| crystal | space group | system | theory | remark | volume [Å³/atom] | observed |
|---|---|---|---|---|---|---|
| Ca2AgBiSe4 | P2/m | - | SCAN | - | 25.6 | - |
| chalcopyrite CdGeAs2 | - | -1.2% isotropic strain within the (100) plane | DFT-r2SCAN | - | 25.0 | - |
| SnGe3O8 | C2/m | - | DFT (LDA) | - | 9.7 | - |
| Na2LiCu3C6 | R32 | - | DFT-r2SCAN | - | 18.3 | - |
| double perovskite LiLa2NbO6 | - | +2.4% isotropic strain within the (001) plane | DFT-r2SCAN | - | 13.2 | - |
| K2NaLaF6 | I4/m | -0.75% isotropic strain within the (001) plane | DFT-PBEsol | - | 17.5 | - |
| TiCoCu | I4mm | under 7.5 GPa | SevenNet-l3i5 (machine-learned potential) | - | 12.1 | - |
| Hf2Ir2CoNiAl2 | P-4m2 | uniaxially strained by -1% along [100] | DFT-r2SCAN | - | 14.7 | - |
| Sc3Ni4Zn2 | C2/m | - | HISS+SOC | - | 14.8 | - |
| AgCu3Zn4 | P4/mmm | uniaxially strained by -1.5% along [001] | DFT (LDA) | - | 12.5 | - |
| Ti5CrMn6 | Immm | under 5 GPa | DFT-r2SCAN | - | 12.3 | - |
| C12H6Se6 | C2/c | under 8 GPa | r²SCAN+D3(BJ) | - | 11.4 | C12H6Se6 (C2/c) at ambient pressure: volume 16.01 Å³/atom (295 K, diffraction) |
| Ti3TaSn2 | P-3m1 | - | PET-OMAD-S (machine-learned potential) | - | 17.7 | - |
| SrYMg4Pt2 | Amm2 | - | DFT-PBEsol | - | 22.5 | - |
| V5Mo3 | P4/mmm | - | DFT-r2SCAN | - | 14.1 | - |
| FePtNi14 | Amm2 | -0.75% isotropic strain within the (100) plane | DFT-PBEsol | - | 10.7 | - |
| MnTeO3 | P21/c | - | DFT-r2SCAN | not the ground state | 16.3 | - |
| BaCu2FeS4 | I-42m | - | DFT-PBEsol | - | 20.3 | - |
| TaCoAg | Cmcm | - | PET-MAD-S 1.6 (machine-learned potential) | - | 15.0 | - |
| NaSrHfBiO6 | F-43m | - | DFT-PBEsol | - | 13.9 | - |
| C5H5NTe3 | P-1 | - | PET-MAD-S 1.6+D3(BJ) (machine-learned potential) | - | 14.8 | - |
| HfSnO4 | P-4m2 | under 6 GPa | DFT-r2SCAN | - | 10.9 | - |
| CoPtFe6 | P-6m2 | - | DFT-PBEsol | not the ground state | 11.9 | - |
| Ba2SrSn2O7 | I4/mmm | under 5 GPa | DFT-r2SCAN | - | 14.6 | - |